rock salt ZrN by vdW-DF-cx (remark: without LO-TO splitting) → top zone-centre optical mode 497 cm-1
ordered Ge0.375Si0.625 (space group Amm2), -1% biaxial strain in the (100) plane by DFT (PBEsol) → maximum distance from Ge to its first-shell neighbors 2.417 Å, strain perpendicular to the (100) plane 0.532 %
HfSnGe2O8 (space group Cmm2), +1.2% biaxial strain in the (010) plane by DFT (PBEsol) → unit-cell parameter a 6.577 Å, lattice parameter b 6.514 Å, c lattice constant 6.198 Å, theoretical density 7.135 g/cm^3, average nearest-neighbor distance 1.945 Å, shortest bond length from O to its first coordination sphere 1.909 Å
rhombohedral Sb (space group R-3m) by DFT (r2SCAN) → V/N 31.5 Å³/atom [observed: volume = 29.96 Å³/atom (4 K, diffraction)]
PbHg5S6 (space group Pm) by DFT (PBE) → electron band mass 0.22 m0
ordered Cd0.5Zn0.5S (space group P3m1), -4.5% biaxial strain in the (0001) plane by DFT (r2SCAN) → static dielectric constant ε_0 8.6
BaMoP2O8 (space group C2/m), +2% uniaxial strain along [001], other dimensions held by DFT (PBEsol) (remark: doubtful) → N(E) within ~0.4 eV of E_F 0.245 states/eV per atom, spin polarization near E_F 99.37 %
BiSbO4 (space group P-4m2), at 5 GPa by DFT (PBEsol) → N(E) within ~0.2 eV of E_F 0.182 states/eV per atom
Mo2Fe2N (space group P4/mmm) by MACE-MPA-0 (machine-learned potential) (remark: without LO-TO splitting) → top zone-centre optical mode 495 cm-1
MoSSe, 2D sheet by DFT (PBEsol) → average nearest-neighbor distance 2.448 Å, thickness t measured between outermost atomic centres 3.340 Å, unit-cell parameter a 3.159 Å, average distance from the Mo site to its 6 nearest neighbors 2.475 Å
Pt3In2 (space group P6_3/mmc), -0.75% uniaxial strain along [0001] by DFT (PBEsol) → mean ε_trans 0.134 %
Cs3Bi2Br9 perovskite, +4.5% uniaxial strain along [1-100] by DFT (PBEsol) → direction-averaged optical dielectric constant 4.102, static refractive index n(0) averaged over directions 2.025
Ti2TaCo6Pt3 (space group Pmm2) by DFT (PBE) → N(E) within ~0.4 eV of E_F 0.899 states/eV per atom
NdPd2As2 (space group I4/mmm) by DFT (PBE) → computed VBM–CBM gap 0.00 eV
BaSr2Hf3O9 (space group P-3m1) by AM05 → V/N 14.0 Å³/atom
ZrWN2 (space group P-6), -2% biaxial strain in the (0001) plane by DFT (r2SCAN) → computed VBM–CBM gap 0.00 eV
LiGaSiO4 (space group C2/m) by DFT (PBEsol) → unit-cell parameter a 9.825 Å, lattice parameter b 5.648 Å, c lattice constant 4.770 Å, theoretical density 4.234 g/cm^3, average nearest-neighbor distance 1.737 Å, conventional unit-cell parameter β 90.34 °
ordered Sn0.25Ge0.75S (space group Cm) by DFT (PBE) (remark: doubtful: the gap is so narrow that the bands may be inverted) → harmonic mean of the directional hole effective masses 0.243 m0
ScAlO3 (space group R3m) by GW (G₀W₀@PBE) → computed lowest direct bandgap 6.210 eV
Li2CdZnF6 (space group R3), +2.4% uniaxial strain along [11-20] by WC → elastic strain energy 1.535 meV atom⁻¹, uniaxial tensile stress (negative in compression) 1.896 GPa
InAlO3 (space group R3c), +1% biaxial strain in the (0001) plane by SevenNet-l3i5 (machine-learned potential) → V/N 10.7 Å³/atom
Ti2NbW3Al10 (space group P4mm) by DFT-LDA → ΔH_f -0.24 eV atom⁻¹
Pt3S2Se4 (space group C2/m), -2.4% biaxial strain in the (001) plane by PBE+D3(BJ) (remark: without LO-TO splitting) → top zone-centre optical mode 325 cm-1
In2GeSiO7 (space group Cm), -1% biaxial strain in the (010) plane by SevenNet-l3i5 (machine-learned potential) → V/N 12.8 Å³/atom
K5AuCO (space group R3m) by DFT (PBE) (remark: doubtful) → c lattice constant 36.64 Å
ZnS (space group P3m1), -2% biaxial strain in the (0001) plane by DFT (PBEsol) → electron band mass 0.17 m0 [observed: unstrained ZnS (phase not stated): electron mass = 0.28 m_e (300 K)]
Ga4Al2P3As3 (space group Cm), +1% uniaxial strain along [010] by PET-OMat-S (machine-learned potential) → elastic strain energy 0.734 meV atom⁻¹, uniaxial tensile stress (negative in compression) 1.072 GPa
MgPdTe4 (space group P2_1/c), -1% biaxial strain in the (010) plane by DFT (r2SCAN) → N(E) within ~0.4 eV of E_F 0.426 states/eV per atom
InNbO2Te2 (space group P2_1), -2% uniaxial strain along [001] by DFT (PBEsol) → unit-cell parameter a 6.431 Å, lattice parameter b 6.112 Å, c lattice constant 6.293 Å, theoretical density 6.745 g/cm^3, average nearest-neighbor distance 2.268 Å, shortest bond length from O to its first coordination sphere 1.826 Å
TaVS5 (space group Pm), at 3 GPa by DFT (PBE) → net spin moment 0.00 μB/atom
WZrSSe3 (space group P3m1) by SevenNet-0 (machine-learned potential) (remark: doubtful: it includes the strain energy of another functional's geometry) → ΔH_f -0.89 eV atom⁻¹
RhCo6Ni5 (space group P3m1) by DFT (PBE) → ΔH_f 0.03 eV atom⁻¹